Calculated properties

formula & space group & expt. & functional & volume [Å^3/atom] \\
\hline
monoclinic Pb₂UTeO₈ & P2₁/c & volume = 14.77 Å³/atom (296 K, diffraction) & DFT-PBEsol & 14.8 \\
monoclinic WMgSe₄ & P2/c & - & PET-OMAD-S (machine-learned potential) & 23.1 \\
tetragonal ZnAu₂Ni & P4mm & - & r²SCAN+rVV10 & 14.4 \\
Ir7NiSn2Ge2 & Cm & - & DFT-PBEsol & 14.9 \\
monoclinic NbLuO₄ & C2/m & - & CHGNet 0.3.0+D3(BJ) (machine-learned potential) & 14.9 \\
rhombohedral TeSe₂ & R3̄m & - & PET-OMat-S+D3(BJ) (machine-learned potential) & 27.1 \\
tetragonal Ag₄Au & I4/mmm & - & PET-OMat-S (machine-learned potential) & 17.8 \\
tetragonal GaNb₄Sb₂ & I4/mcm & - & DFT-PBEsol & 19.0 \\
tetragonal NiLaSiN & P4/nmm & - & DFT (r2SCAN) & 15.2 \\
monoclinic Ni₉NbTi₂Zr₃ & Cm & - & MACE-MPA-0 (machine-learned potential) & 14.2 \\
trigonal PtBaTeO₆ & P312 & - & SevenNet-l3i5 (machine-learned potential) & 16.0 \\
VMo2 & P21/m & - & PET-OMAD-S (machine-learned potential) & 14.5 \\
Mn3CuFe2Ge6 & C2/m & - & DFT-PBEsol & 14.2 \\
orthorhombic Ni₂PdP & Cmcm & - & r²SCAN+rVV10 & 11.7 \\
CrWB2 & I41md & - & DFT (r2SCAN) & 9.4 \\
Sc5Sb4Se & I4/m & - & DFT-PBEsol & 23.5 \\
tetragonal Pt₁₂RhIr₂ & I4/m & - & DFT (r2SCAN) & 15.1 \\
double perovskite PtLa₂MgO₆ & - & - & DFT-PBEsol & 12.3 \\
orthorhombic FeTiSi & Pnma & FeTiSi (Ima2): volume = 13.23 Å³/atom (diffraction) & MACE-MPA-0 (machine-learned potential) & 13.2 \\
trigonal CdGa₂Pd₂ & P3̄m1 & - & DFT-PBEsol & 17.3 \\
monoclinic InYSe₃ & P2₁/m & - & DFT (r2SCAN) & 31.0 \\
triclinic PdSi₃P₂ & P1 & - & DFT (r2SCAN) & 17.2 \\
monoclinic Te₄Bi₃AsCl₄ & Cm & - & PET-MAD-S 1.6+D3(BJ) (machine-learned potential) & 31.7 \\
Cd3HgSe4 & Cm & - & PET-OMAD-S (machine-learned potential) & 28.3 \\